Simulation summary

* ordered Nb$_2$Ga$_{0.5}$Al$_{0.5}$ (space group P4/mcc, No. 124): DFT (r2SCAN) volume 17.2 Å³/atom
* Cr$_2$V$_4$O$_{13}$ (space group P2$_1$/c, No. 14): r²SCAN+U volume 14.4 Å³/atom; vs expt.: volume = 14.33 Å³/atom (298 K, diffraction)